Ba2CdN2 (I4/mmm, no. 139) | r2SCAN meta-GGA | ρ 5.73 g/cm3 | E_hull (compound itself excluded from the hull) 136 meV/atom | E_coh per atom 3.38 eV/atom
Sr4Ag3As4 (P6_3/mmc, no. 194), neutral missing Sr atom, under strontium-rich conditions | r2SCAN meta-GGA | energy of formation 4.40 eV
MgScAlO4 (P2/m, no. 10) | HSE06 hybrid DFT | calculated band gap 5.95 eV
α-GaO(OH) (Pnma) | HSE06+D3 | volume 8.0 Å^3/atom; vs measured: volume 8.19 Å³/atom (diffraction)